First-principles data

With DFT-HSE06, we obtain for orthorhombic MgN2Si (Pna21) a calculated lowest direct bandgap of 5.809 eV. In the lab, MgN2Si (Pna21) shows a smallest direct gap of 6.35 eV (film, optical transmittance). Calculations on AlGa2InO6 (Cm) with DFT-r2SCAN yield a formation energy per atom of -2.29 eV per atom.